Calculated properties

Task: estimate the r2SCAN+rVV10 result for Li2TlAsTe4 in I-42m (remark: doubtful: it includes the strain energy of another functional's geometry).
Answer: energy of formation -0.44 eV per atom

Q: What does HSE06 give for LaCo5Al2 intermetallic in #139?
A: The net moment is 0.96 μB per atom.

Q: What does SCAN+rVV10 give for 2H-NbSe2 in #194?
A: The volume is 22.4 Å³ per atom.
When NbSe2 (P63/mmc) is measured, the volume is 21.44 Å³/atom (diffraction).

Task: estimate the rVV10 result for ScInTe3 in Cmc21.
Answer: lowest optical phonon at the zone centre (negative if imaginary) 31.09 cm⁻¹

Task: estimate the r2SCAN result for the titanium platinum nickel germanide Ti2PtNiGe2 in #160 (+1% uniaxial strain along [0001]) (remark: without LO-TO splitting).
Answer: top optical phonon 295 cm⁻¹

Task: estimate the r2SCAN result for the calcium silver arsenide CaAg2As2 in #139.
Answer: resistivity times mean free path, ρλ (along c) 14.28 10⁻¹⁶ Ω m²

Q: What does r2SCAN give for AlBN2 in #26 (-3.6% biaxial strain in the (100) plane)?
A: The lowest optical phonon at the zone centre (negative if imaginary) is 266.6 cm⁻¹, the mean lattice thermal conductivity at 300 K is 47.15 W/(m K) and the mean lattice thermal conductivity at 300 K with a single isotope of each element is 47.72 W/(m K).

Task: estimate the HSE06 result for Ti3AuZn2 in P4mm.
Answer: volume 16.0 Å³ per atom

Q: What does MS-B86bl give for Co2GaGe2 in P-3m1?
A: The volume is 13.5 Å³ per atom.

Q: What does r2SCAN give for Ga5P2As2Sb in #160 (-0.5% biaxial strain in the (10-10) plane) (remark: doubtful: the gap is so narrow that the bands may be crossed or inverted)?
A: The theoretical band gap is 0.14 eV.

Q: What does LDA give for ordered GaP0.8As0.2 in #44?
A: The volume is 20.2 Å³ per atom.

Task: estimate the MACE-MPA-0 (machine-learned potential) result for the magnesium tin selenide Mg3Sn2Se5 in #166.
Answer: elastic constant C44 36.25 GPa, Poisson's ratio (Hill average) 0.285, longitudinal speed of sound in a polycrystal 4.340 km/s, transverse speed of sound in a polycrystal 2.381 km/s and elastic Debye temperature 274.4 K

Q: What does r2SCAN+SOC give for Mo3N in P6322 (on the lattice of Ti3N)?
A: The density of states within about 0.2 eV of the Fermi level is 0.676 states/eV per atom.

Q: What does PBEsol give for Ti5In in P-62m (+0.5% biaxial strain in the (0001) plane)?
A: The lowest optical phonon at the zone centre (negative if imaginary) is 117.0 cm⁻¹.

Task: estimate the rSCAN result for Ti3TeSe in Cmcm (remark: doubtful: it includes the strain energy of another functional's geometry).
Answer: energy of mixing from Ti3Te2 and Ti3Se2 in the I4/mmm structure 3.154 meV/atom

Task: estimate the HSE06 result for TiNbCuAl3 intermetallic in #160.
Answer: density of states within about 0.2 eV of the Fermi level 0.377 states/eV per atom

Q: What does PET-MAD-S 1.6 (machine-learned potential) give for the potassium sodium mercury arsenide K2Na2HgAs2 in #166?
A: The lowest optical phonon at the zone centre (negative if imaginary) is 28.63 cm⁻¹.

Q: What does r2SCAN-L give for Ag2In intermetallic in #63?
A: The density of states within about 0.2 eV of the Fermi level is 0.280 states/eV per atom.

Task: estimate the PBEsol result for Ga2AlN2As in #156 (remark: doubtful).
Answer: Drude plasma energy (along c) 2.982 eV and resistivity times mean free path, ρλ (along c) 31.88 10⁻¹⁶ Ω m²

Task: estimate the MACE-MPA-0 (machine-learned potential) result for Ba2Bi3 in Immm (+2% biaxial strain in the (001) plane) (remark: without LO-TO splitting).
Answer: top optical phonon 91 cm⁻¹

Q: What does PBEsol give for ordered ScTe0.5S0.5 in #166?
A: The elastic constant C13 is 60.55 GPa, the elastic constant C33 is 151.6 GPa, the elastic constant C44 is 65.87 GPa, the Drude plasma energy (mean over directions) is 2.293 eV, the Drude plasma energy (in the basal plane) is 2.701 eV and the resistivity times mean free path, ρλ (mean over directions) is 33.72 10⁻¹⁶ Ω m².

Task: estimate the rev-vdW-DF2 result for the tungsten sulfide WS2 in #186.
Answer: volume 17.8 Å³ per atom
When WS2 (R3m) is measured, the volume is 17.74 Å³/atom (diffraction).

Task: estimate the PBEsol result for rock-salt SnSe in #225.
Answer: shear modulus (Hill average) 29.61 GPa, Young's modulus (Hill average) 75.40 GPa, elastic constant C11 144.7 GPa, elastic constant C12 10.70 GPa, elastic constant C44 15.91 GPa and Poisson's ratio (Hill average) 0.273
In experiments on SnSe (Pnma), the Poisson's ratio is 0.37 (ultrasonic pulse echo). In experiments on SnSe (α, Pnma), the shear modulus is 16 GPa and the Young's modulus is 39 GPa.

Task: estimate the revTPSS result for ordered Mg0.5Cd0.5S in #160 (+0.5% uniaxial strain along [0001]).
Answer: theoretical band gap 2.00 eV